Calculations on rhombohedral Bi2Se3 with BEEF-vdW yield a rigidity modulus μ of the isotropic aggregate of 10.3 GPa, a polycrystalline Young's modulus E of 25.9 GPa, an isotropic Poisson's ratio of 0.254, a C11 of 64.1 GPa, a C12 of 17.6 GPa and a C13 of 6.9 GPa. As measured, Bi2Se3 (R-3m) has a Young's modulus of 70 GPa (film, on c-plane sapphire, approximate, Berkovich nanoindentation).
Calculations on rhombohedral B4C with HSE06 (remark: of the electrons alone, at long wavelengths) yield a refr. index of 2.69 and a birefringence δ of 0.253. Measurements on it find a refractive index of 3.19 (at 18500 nm).
With r2SCAN, we obtain for chalcopyrite CuInTe2 a cell length a of 6.232 Å and a c lattice constant of 12.488 Å. As measured, it has a = 6.179, c = 12.36 Å (tetragonal).
Calculations on LaCuOTe (P4/nmm, tetragonal) with HSE06 yield an E_f of -2.08 eV atom⁻¹.
Calculations on CeSn3 (Pm-3m) with r2SCAN (remark: in its own antiferromagnetic order) yield a total magnetic moment per atom of 0.00 Bohr magnetons per atom.
With r2SCAN+D4, we obtain for MgTe2O5 (Pbcn) a cell length a of 7.257 Å, a unit-cell parameter b of 10.643 Å and a c lattice constant of 5.957 Å. Measurements on it find a = 7.239, b = 10.658, c = 5.988 Å (295 K, diffraction, on the paper's own axes).
Calculations on rock-salt BaTe (Fm-3m) with optB88-vdW yield a volume per atom of 43.3 Å3/atom. Experimentally, it has a volume of 42.62 Å³/atom (diffraction).
With BLYP, we obtain for KZn4(BO3)3 (P2/c, monoclinic) an E_f of -2.07 eV atom⁻¹.
Calculations on hcp Mg with PET-MAD, harmonic, on a structure that the potential relaxed and DFT didn't (remark: the same as without the splitting, since it has no polar mode) yield an ω_max(Γ) with LO-TO splitting of 257 cm-1.
Calculations on PbVO3Cl (Pnma, orthorhombic) with PBEsol yield a calculated E_gap of 2.02 eV. In experiments on it, the band gap is 2.25 eV (powder, diffuse reflectance).
With PBE0, we obtain for ZnWO4 (P2/c, monoclinic) a Debye temperature of 376 K.
Calculations on B2 FeAl with BEEF-vdW yield an incompressibility of 133 GPa. When FeAl (Pm-3m) is measured, the bulk modulus is 138 GPa (298 K, isothermal).
Calculations on rhombohedral perovskite CsGeBr3 with optB88-vdW yield an E_f of -1.20 eV atom⁻¹.
Calculations on antifluorite Mg2Sn (Fm-3m, cubic) with rev-vdW-DF2 yield a cell length a of 6.778 Å. Experimentally, it has a = 6.76 Å (cF12).
With HISS, we obtain for half-Heusler MnNiSb (on the r2SCAN structure) a calculated E_gap of 0.00 eV. In experiments on MnNiSb (F-43m), the band gap is 0 eV (C1_b half-Heusler, metallic, no gap).
With MS2, we obtain for α-quartz GeO2 (P3121) a cell length a of 4.979 Å and a c lattice constant of 5.683 Å. Experiment gives it a = 4.987, c = 5.652 Å (α-quartz type, 299 K).
Calculations on B1 MgO with r2SCAN yield an atomization energy per atom of 5.25 eV atom⁻¹. Experimentally, MgO (Fm-3m) has a cohesive energy of 998.57 kJ/mol, or 5.1747 eV per atom (298.15 K, atomisation enthalpy at 298 K).
With LDA, we obtain for PtAs2 (Pa-3) a C33 of 342 GPa, a C44 of 77.7 GPa and a C66 of 77.7 GPa.
With r2SCAN0, we obtain for NaIn(TeO3)2 (Pbca) a calculated E_gap of 5.47 eV.
Calculations on VCl3 (R-3, rhombohedral) with PBE yield a V spin moment of 1.75 μ_B.
Calculations on BaMn2P2 (I4/mmm, tetragonal) with HSE06+D3 yield a volume per atom of 20.9 Å3/atom. Experimentally, it has a volume of 21.29 Å³/atom (diffraction).
Calculations on SrBi2Nb2O9 (Cmc2_1, orthorhombic) with r2SCAN+D4 (remark: the highest of several in any direction) yield an ω_LO(q → 0) of 892 cm-1.
With revPBE+D3, we obtain for barium hexaferrite (BaFe12O19) (remark: D3 may have made this false) a cell length a of 5.862 Å and a c lattice constant of 23.149 Å. As measured, BaFe12O19 (P63/mmc) has a = 5.876, c = 23.17 Å (magnetoplumbite (M-type), 298 K).
Calculations on B2 ErAu with PBE yield an E_f of -0.89 eV atom⁻¹.
Calculations on PdCrO2 (R-3m, rhombohedral) with PBE0 yield a Cr spin moment of 2.42 μ_B. When it is measured, the ordered moment is 2.2 μB (for Cr, at 2 K, by neutron diffraction, on a single crystal).
Calculations on Ba (Im-3m) with vdW-DF3-opt2 yield an incompressibility of 10 GPa. In experiments on it, the bulk modulus is 9.3 GPa (quoted experiment).
Calculations on CuSO4 (Pnma, orthorhombic) with r2SCANh yield a volume per atom of 11.3 Å3/atom. Measurements on it find a volume of 11.36 Å³/atom (diffraction).
With r2SCANh, we obtain for alpha-Al2O3 an E_f of -3.34 eV atom⁻¹. Experiment gives it a formation enthalpy of -1675.7 kJ/mol (corundum, single crystal, 298.15 K, combustion calorimetry).
With B3LYP, we obtain for gaspéite (NiCO3) a Ni spin moment of 1.72 μ_B. As measured, it has an ordered moment of 1.9 μB (for Ni, at 4.5 K, by neutron diffraction, on a powder).
Calculations on β-SeCl4 with r2SCAN-L yield a volume per atom of 28.1 Å3/atom. Experiment gives it a volume of 27.18 Å³/atom (diffraction).
Calculations on wurtzite ZnS (P63mc) with r2SCANh yield a calculated minimum vertical gap between the valence and conduction bands of 3.44 eV. In the lab, it shows a band gap of 3.91 eV (2H, 2 K, gap at Gamma).
Calculations on Sm2O3 (C2/m) with PBEsol yield an E_f of -3.47 eV atom⁻¹. Experimentally, it has a formation enthalpy of -3.779 eV/atom (monoclinic, 298 K).